DFT results

zinc-blende BeS (space group F-43m) (-1% uniaxial strain along [001]) was studied in PBE, where its ε_s equals 7.3. cubic ZrNF (space group F-43m) (+0.5% uniaxial strain along [001]) was studied in PBEsol, where its ε_s equals 35.6. Within PBEsol, orthorhombic Ga2BP3 (space group Imm2) (-3% biaxial strain in the (001) plane) (remark: doubtful) is found to have an ε_s of 12.1. Within LDA, half-Heusler TiPtSn is found to have an ε_s of 25.1. Experiment gives SnO2 (P42/mnm) a static permittivity of 9 (ceramic). cubic SnO2 (space group Fd-3m) was studied in PBEsol, where its ε_s equals 7.2. As measured, TiO2 (rutile, P42/mnm) has a static permittivity of 173 (single crystal, along the principal crystal axis). Within PBEsol, cotunnite-type TiO2 (space group Pnma) is found to have an ε_s of 35.9. Within PBEsol, orthorhombic AgThCuS3 (space group Cmcm) is found to have an ε_s of 20.1. In the lab, unstrained GeO2 (P42/mnm) shows a static permittivity of 14.5 (single crystal, in the basal plane, infrared reflectance). Within PBE, tetragonal GeO2 (-1% biaxial strain in the (001) plane) (remark: doubtful) is found to have an ε_s of 14.5. Within PBEsol, double perovskite Ba2LuTaO6 is found to have an ε_s of 49.3. Within PBEsol, monoclinic Cu2InGaO4 (space group P2/m) (remark: doubtful) is found to have an ε_s of 9.9. Measurements on NaF (Fm-3m) find a static permittivity of 5.05. Within PBEsol, rock-salt NaF (space group Fm-3m) is found to have an ε_s of 5.3. When LaLuO3 (perovskite, Pnma) is measured, the static permittivity is 22 (single crystal). trigonal LaLuO3 (space group P3m1) was studied in PBEsol, where its ε_s equals 21.2. When unstrained RbBr (Fm-3m) is measured, the static permittivity is 5 (at 2 MHz). cubic RbBr (space group Pm-3m) (+1% biaxial strain in the (001) plane) was studied in LDA, where its ε_s equals 7.1. CaMg2As2 (space group P-3m1) was studied in PBE, where its ε_s equals 16.3. InGaAl2N4 (space group I-4) (+2.4% uniaxial strain along [100], other dimensions held) was studied in LDA, where its ε_s equals 10.2. Experiment gives ZrO2 (P42/nmc) a static permittivity of 26 (tetragonal, ceramic, 298 K, at 100 kHz). tetragonal ZrO2 (space group P42/nmc) was studied in PBEsol, where its ε_s equals 50.0. In the lab, HfO2 (phase not stated) shows a static permittivity of 25 (gate dielectric). Within PBE, tetragonal HfO2 (space group P42/nmc) is found to have an ε_s of 136.7. tetragonal MgZnO2 (space group P4/mmm) (-2.25% biaxial strain in the (100) plane, other dimensions held) was studied in PBE, where its ε_s equals 14.7. MgCdTe2 (space group P3m1) (+0.75% biaxial strain in the (0001) plane) was studied in PBEsol (remark: doubtful), where its ε_s equals 9.6. trigonal MgCdS2 (space group P3m1) (+1% uniaxial strain along [1-100]) was studied in PBE, where its ε_s equals 8.1. Experimentally, AlN (F-43m) has a static permittivity of 8.07 (film, from the ellipsometric dielectric function). cubic AlN (space group F-43m) (-1% uniaxial strain along [001]) was studied in PBE, where its ε_s equals 8.6. Within PBE, orthorhombic CdZnSSe (space group Pmm2) (-1% biaxial strain in the (010) plane) (remark: doubtful) is found to have an ε_s of 10.6. Within r²SCAN, Si9Ge3N16 (space group P1) (-1.5% biaxial strain in the (100) plane, other dimensions held) is found to have an ε_s of 8.0. As measured, unstrained SiC (4H, P63mc) has a static permittivity of 9.7 (300 K). Within PBEsol, 4H-SiC (-0.8% uniaxial strain along [0001]) is found to have an ε_s of 10.6. When Li3N (P6/mmm) is measured, the static permittivity is 10.5 (in the basal plane, infrared reflectivity). alpha-Li3N was studied in PBEsol (remark: doubtful), where its ε_s equals 11.0. Within PBEsol, cubic SnSi3C4 (space group P-43m) is found to have an ε_s of 11.6. Experiment gives ZnSe (zincblende, F-43m) a static permittivity of 9.2. wurtzite ZnSe (space group P63mc) was studied in LDA, where its ε_s equals 9.8. Measurements on SiO2 (amorphous) find a static permittivity of 3.9 (298 K). Within PBE+D3(BJ), tetragonal SiO2 (space group I4/mcm) is found to have an ε_s of 3.9. Within PBEsol, RuFeS4 (space group P2/m) (+0.5% biaxial strain in the (010) plane) (remark: doubtful) is found to have an ε_s of 24.8. Experiment gives ZnS (F-43m) a static permittivity of 8 (sphalerite). Within PBEsol, zinc-blende ZnS is found to have an ε_s of 9.0. Within PBEsol, monoclinic Y2ScInN4 (space group P2/m) (-1.5% biaxial strain in the (010) plane, other dimensions held) (remark: doubtful) is found to have an ε_s of 55.1. trigonal Cs2TiF6 (space group P-3m1) (-0.75% biaxial strain in the (0001) plane) was studied in PBEsol, where its ε_s equals 8.3.